First-principles data

compound & space group & case & lab value & theory & remark & result \\
\hline
trigonal WV$_{5}$N$_{3}$ & No. 156 & - & - & vdW-DF2 & - & ΔE$_{f}$ -0.62 eV/atom \\
Fe2SiGe & P4/mmm & - & - & LDA & - & bulk modulus B 248 GPa \\
monoclinic MgLa$_{2}$TiO$_{6}$ & No. 12 & +1.2% axial strain in the [001] direction & unstrained MgLa2TiO6 (P21/c): volume 12.10 Å³/atom (diffraction) & r²SCAN & - & mean atomic volume 12.2 Å3/atom \\
hexagonal KGaSi & No. 187 & - & - & HSE & - & theoretical energy gap 0.54 eV \\
TaAg2Ga3 & P4mm & - & - & r²SCAN & without LO-TO splitting & highest optical phonon frequency at Γ 202 cm^-1 \\
rhombohedral BaTiO$_{3}$ & - & - & volume 12.83 Å³/atom (diffraction) & r²SCAN & - & mean atomic volume 13.0 Å3/atom \\
PbSnSe2 & P4/mmm & - & - & r²SCAN & - & mean atomic volume 28.4 Å3/atom \\
hexagonal CaYB$_{4}$ & No. 191 & - & - & optB88-vdW & - & theoretical energy gap 0.00 eV \\
rhombohedral Rb$_{2}$K$_{2}$CdP$_{2}$ & No. 166 & - & - & r²SCAN & - & ΔE$_{f}$ -0.45 eV/atom \\
tetragonal Y$_{6}$Pd$_{2}$LiZn$_{3}$ & No. 107 & - & - & HSE & - & ΔE$_{f}$ -0.55 eV/atom \\
monoclinic HfTaSe$_{2}$Te$_{2}$ & No. 10 & - & - & r2SCAN+D3(BJ) & without LO-TO splitting & highest optical phonon frequency at Γ 226 cm^-1 \\
rhombohedral Ce$_{2}$Rh & No. 166 & - & - & AM05+SOC & doubtful: it includes the strain energy of another functional's geometry & ΔE$_{f}$ -0.33 eV/atom \\
orthorhombic Sc$_{2}$S$_{3}$ & No. 71 & lattice parameters set to Sc$_{2}$Se$_{3}$ values & unstrained Sc2S3 (Fddd): band gap 2.8 eV & TASK & - & theoretical smallest direct gap 2.608 eV \\
NbWSi & Pnma & - & - & HSE & - & elastic Debye temperature θ$_{D}$ 433.0 K \\
InAl6Sb3As4 & C2/m & - & - & HSE & - & theoretical energy gap 0.00 eV \\
rhombohedral BaPtAl$_{2}$ & No. 160 & - & - & GGA-PBEsol & - & product of resistivity and electron mean free path, averaged over directions 18.39 10⁻¹⁶ Ω m²; ab-plane ρ × λ 18.87 10⁻¹⁶ Ω m²; c-axis resistivity scaling figure of merit (ρ$_{0λ}$) 17.49 10⁻¹⁶ Ω m²; Poisson's ratio from the Hill-averaged bulk and shear moduli 0.301; isotropic aggregate V$_{P}$ 3.940 km/s; transverse sound velocity v$_{t}$ of the polycrystalline aggregate 2.104 km/s \\
tetragonal Ca$_{2}$PtPd & No. 123 & - & - & PET-OMat-S (machine-learned potential) & - & mean atomic volume 21.6 Å3/atom \\
Zr5VC6 & P-3m1 & - & - & LDA & - & density of states N(E) averaged over approximately E$_{F}$ ± 0.4 eV 0.283 states/eV per atom \\
Mg2NiN2 & C2/m & +3% biaxial strain in the (001) plane & - & r²SCAN & - & a 10.72 Å; b-axis lattice constant 4.226 Å; cell parameter along the c axis 6.624 Å; crystallographic density D$_{x}$ 3.590 g/cm³; average nearest-neighbor distance ⟨d$_{NN}$⟩ 1.942 Å; shortest bond length from Ni to its first coordination sphere 1.790 Å \\
trigonal TaTi$_{5}$C$_{6}$ & No. 164 & - & - & MS-B86bl & doubtful: it includes the strain energy of another functional's geometry & ΔE$_{f}$ -0.88 eV/atom \\
SrTiP2O8 & C2/m & - & SrTiP2O8 (C2/c): volume 12.90 Å³/atom (293 K, diffraction) & GGA-PBEsol & - & mean atomic volume 12.9 Å3/atom \\
cubic GeAs$_{2}$ & No. 205 & lattice parameters set to SiAs$_{2}$ values & unstrained GeAs2 (orthorhombic GeAs2 type, Pbam): band gap 1.06 eV & MGGAC & - & theoretical energy gap 0.00 eV \\
monoclinic ordered Cs$_{1.5}$K$_{0.5}$AgAs & No. 6 & - & - & r²SCAN & - & mean atomic volume 35.4 Å3/atom \\
AgGaTe2 & I-42d & -3% biaxial strain in the (110) plane & unstrained AgGaTe2 (chalcopyrite, I-42d): band gap 1.32 eV (300 K) & HSE & - & theoretical smallest direct gap 1.346 eV; energy relative to the unstrained structure 13.67 meV per atom; direction-averaged in-plane stress σ$_{ip}$ (positive for tension) -2.373 GPa \\